Calculated properties

crystal  space group  method  remark  formation energy [eV atom⁻¹]  measured
SbAlSe3  R3m  MACE-MPA-0+D3(BJ) (machine-learned potential)  -  -0.55  -
tetragonal FrCs₄HBr₄  I4/m  AM05  doubtful: it includes the strain energy of another functional's geometry  -1.45  -
cubic Mg₄CuAg₃Sb₄ (magnesium copper silver antimonide)  P-43m  DFT (LDA)  -  -0.29  -
orthorhombic La₅Si (lanthanum silicide)  Cmmm  DFT-r2SCAN  -  -0.18  -
Ti3Al  P63/mmc  DFT-HSE06  -  -0.30  formation enthalpy -96 kJ/mol
tetragonal Sc-Cu-Au-In compound Sc₆CuAuIn₄  I4/mmm  PET-OMat-S (machine-learned potential)  -  -0.48  -
cubic Au-Sn-Bi compound AuSnBi  F-43m  OFR2  -  -0.02  -
trigonal CsZnBiBr₆ (cesium zinc bismuth bromide)  P312  SevenNet-0 (machine-learned potential)  -  -1.16  -
monoclinic Ta-W-Nb compound TaW₂Nb  C2/m  DFT-PBEsol  -  -0.06  -
rhombohedral InBPSb  R3m  DFT-PBEsol  -  0.12  -
trigonal B₂Al₄P₃As₃  P3m1  DFT (LDA)  -  -0.13  -
BaNbSbO6  Cm  DFT-r2SCAN  -  -2.48  -
tetragonal Ti-Ta-Al compound TiTa₂Al₄  I4/mmm  SevenNet-0 (machine-learned potential)  -  -0.19  -
orthorhombic In₃AlP₂As₂  Amm2  PET-MAD-S 1.6 (machine-learned potential)  -  -0.43  -
monoclinic Ir₂SbAsSe₂  P2₁  N12  -  -0.45  -
rhombohedral LaYPS  R3m  SCAN  doubtful: it includes the strain energy of another functional's geometry  -2.18  -
tetragonal Pd-Zn-In-Sn compound Pd₄Zn₂InSn  P4/mmm  DFT-HSE06  -  -0.69  -
Cs3OI  Pm-3m  TM  -  -1.35  -
tetragonal K₂TeO₄  I4/mmm  DFT-HSE06  -  -1.37  -
tetragonal CoGe₂ (cobalt germanide)  I4/mcm  DFT-HSE06  -  0.10  -
orthorhombic Ta-W compound TaW₃  Immm  LAK  doubtful: it includes the strain energy of another functional's geometry  -0.07  -
hexagonal NaBeN (sodium beryllium nitride)  P6₃/mmc  DFT-PBEsol  -  -0.60  -
trigonal La₂O₂Te  P-3m1  MACE-MPA-0 (machine-learned potential)  -  -3.05  -
tetragonal PtPdNi₂Si₂ (platinum palladium nickel silicide)  P4mm  DFT-r2SCAN  -  -0.66  -